Computed values

orthorhombic AuCuSn₈ (space group #21), (010) facet, t_film = 17.4 Å / PW91 / calculated energy band gap: 0.00 eV
antifluorite Na₂Se (space group #225), (110) facet, t_film = 14.5 Å / DFT (PBE) / calculated energy band gap: 1.94 eV
orthorhombic Al₃GaSb₃Bi (space group #25) / DFT (PBEsol) / calculated energy band gap: 0.39 eV
rhombohedral InGaSSe (space group #160), two-dimensional (2D) nanosheet, 3 ML / PBE0@PBE / calculated energy band gap: 2.23 eV
rhombohedral Be₃ZnS₂Se₂ (space group #160), (112̄0) facet, t_film = 7.2 Å / HSE06 hybrid DFT / calculated energy band gap: 3.55 eV
SiSn (space group Amm2) / HSE06@PBE (remark: doubtful: the step to a band edge, which was taken from another method's bands, may not hold here) / calculated energy band gap: 0.79 eV
rhombohedral ordered AlP₀.₅As₀.₅ (space group #160), (112̄0) facet, t_film = 3.9 Å / PBE+D4 / calculated energy band gap: 2.01 eV
Fe₂Ni, film, in (101̄0) orientation,, ~10 Å thick ({211} of the parent cubic lattice) / RPBE / calculated energy band gap: 0.00 eV
monoclinic Ni₃Sn₂Sb₂ (space group #12), (001) facet, t_film = 15.1 Å / DFT-LDA / calculated energy band gap: 0.00 eV
Si2CGe (space group R3m) / BLYP / calculated energy band gap: 0.00 eV
monoclinic HfZr₂SnSe₈ (space group #12), two-dimensional (2D) nanosheet, 2 ML / r2SCAN+rVV10 / calculated energy band gap: 0.43 eV
monoclinic AuInSn (space group #12) / DFT (PBE) / calculated energy band gap: 0.00 eV
monoclinic In₂Al₂PAs₃ (space group #8), (010) facet, t_film = 8.2 Å / DFT-LDA / calculated energy band gap: 1.16 eV
orthorhombic ordered Sn₀.₂₅Si₀.₇₅ (space group #63), (001) facet, H-terminated 6.0 Å slab / HSE06@PBE / calculated energy band gap: 2.07 eV
rhombohedral ordered Mg₀.₅Zn₀.₅O (space group #166) / DFT (PBEsol) / calculated energy band gap: 2.55 eV [lab value: Mg0.5Zn0.5O (alloy, P63mc): band gap 4.5 eV (film)]
D019 Ti3Sn (space group P63/mmc), (0001) surface, 9.4 Å film / PW91 / calculated energy band gap: 0.00 eV
HfSnGe2O8 (space group I-4) / DFT (PBEsol) / calculated energy band gap: 2.35 eV
ZnTe (space group F-43m), (110) surface, 10.9 Å film / DFT (PBE) / calculated energy band gap: 1.60 eV [lab value: bulk ZnTe (zinc blende, F-43m): band gap 2.25 eV]
tetragonal rutile SnO₂, (100) facet, t_film = 11.9 Å / r2SCAN+rVV10 / calculated energy band gap: 2.02 eV [lab value: bulk SnO2 (P42/mnm): band gap 3.5 eV (approximate)]
rhombohedral BiSbI₆ (space group #146), two-dimensional (2D) nanosheet, 1L / PBE+D3(BJ) / calculated energy band gap: 2.31 eV
orthorhombic Si₃GeSn₂ (space group #44), (100) facet, H-terminated 6.2 Å slab / HSE06@PBE / calculated energy band gap: 1.67 eV
monoclinic SnGeSb₄Te₈ (space group #8) / HSE06@PBE (remark: doubtful: the gap is so narrow that the bands may be crossed or inverted) / calculated energy band gap: 0.13 eV
AlGaAs2 (space group Cm), (010) surface, 4.0 Å film / PBE+D3(BJ) / calculated energy band gap: 1.93 eV
wurtzite HgTe (space group P63mc), (10-10) surface, 8.0 Å film / HSE06 hybrid DFT / calculated energy band gap: 1.31 eV [lab value: bulk HgTe (F-43m): band gap 0.0 eV (300 K)]